Calculations on RuCoB2 (P21/m, no. 11) with WC yield a volume of 8.6 Å³/atom.

Experimentally, unstrained HfN (Fm-3m) has a volume of 11.53 Å³/atom (diffraction). With PET-OMat-S (machine-learned potential), we obtain for rock-salt HfN (Fm-3m) (+1.2% biaxial strain in the (111) plane) a volume of 11.8 Å³/atom.

Calculations on HfZrTiN3 (Imm2, no. 44) (ε_[100] = -0.8%, uniaxial) with PET-OMAD-S (machine-learned potential) yield a volume of 10.8 Å³/atom.

Calculations on Fe3CoB4 (Imm2, no. 44) (ε_[100] = +0.5%, uniaxial) with MACE-MPA-0 (machine-learned potential) yield a volume of 7.8 Å³/atom.

In the lab, Y (P63/mmc) shows a volume of 33.01 Å³/atom (diffraction). With DFT (PBE), we obtain for hcp Y a volume of 32.8 Å³/atom.

Calculations on AlGa2N3 (Cm, no. 8) with DFT (PBEsol) yield a volume of 11.1 Å³/atom.

Calculations on LiCuCl2 (P3m1, no. 156) with PET-OMat-S (machine-learned potential) yield a volume of 20.2 Å³/atom.

When unstrained La2O3 (Ia-3) is measured, the volume is 18.62 Å³/atom (diffraction). Calculations on La2O3 (P6/mmm, no. 191) ((0001) plane strained biaxially by +1%) with DFT (PBE) yield a volume of 23.7 Å³/atom.

Calculations on NbRe3 (P4/mmm, no. 123) with DFT (PBEsol) yield a volume of 15.2 Å³/atom.

Experimentally, ZnGeN2 (Pna21) has a volume of 11.40 Å³/atom (diffraction). With DFT (PBEsol), we obtain for ZnGeN2 (P-6m2, no. 187) a volume of 11.1 Å³/atom.

Calculations on MgCaO2 (R-3m, no. 166) ((11-20) plane strained biaxially by -1%) with CHGNet 0.3.0 (machine-learned potential) yield a volume of 11.7 Å³/atom.

With DFT-LDA, we obtain for FeCoPtNi (Pmmm) a volume of 11.5 Å³/atom.

With DFT (r2SCAN), we obtain for Ca2AlBiO6 (Fm-3m, no. 225) (at a pressure of 6 GPa) a volume of 11.6 Å³/atom.

With PET-OMat-S (machine-learned potential), we obtain for TiSiC2 (P63mc, no. 186) a volume of 11.9 Å³/atom.

With DFT (PBE), we obtain for TiW2Al (Fm-3m, no. 225) a volume of 15.7 Å³/atom.

Calculations on WMoAl10 (P312) (at 16 GPa) with DFT (r2SCAN) yield a volume of 13.7 Å³/atom.

With WC, we obtain for NaNbOH3 (P-1, no. 2) a volume of 11.2 Å³/atom.

Calculations on ordered NbAs0.5P0.5 (Cm, no. 8) (ε_[100] = +1%, uniaxial) with DFT (PBE) yield a volume of 16.9 Å³/atom.

With PET-OMAD-S (machine-learned potential), we obtain for YInAlN3 (Imm2, no. 44) (at a pressure of 8 GPa) a volume of 11.3 Å³/atom.

When unstrained Ta2O5 (Pmmm) is measured, the volume is 12.73 Å³/atom (diffraction). Calculations on Ta2O5 (Cmmm, no. 65) (ε_[010] = +1.5%, uniaxial) with DFT (PBEsol) yield a volume of 13.9 Å³/atom.

Calculations on CdSn2O3 (C2/m, no. 12) (ε_[010] = -2.4%, uniaxial) with PET-OMAD-S (machine-learned potential) yield a volume of 17.4 Å³/atom.

In experiments on Sb (R-3m), the volume is 29.96 Å³/atom (4 K, diffraction). With WC, we obtain for bcc Sb a volume of 25.9 Å³/atom.

Experiment gives SiC (24-layer polytype, R3m) a volume of 10.37 Å³/atom (diffraction). Calculations on SiC (P3m1, no. 156) with GFN1-xTB (tight binding) (remark: doubtful: it relaxed to a cell whose proportions differ from the given one's by over 8%) yield a volume of 11.9 Å³/atom.

When CaSi2 (P-3m1) is measured, the volume is 22.25 Å³/atom (diffraction). Calculations on CaSi2 (I41/amd) with PBEsol+D3(BJ) yield a volume of 19.2 Å³/atom.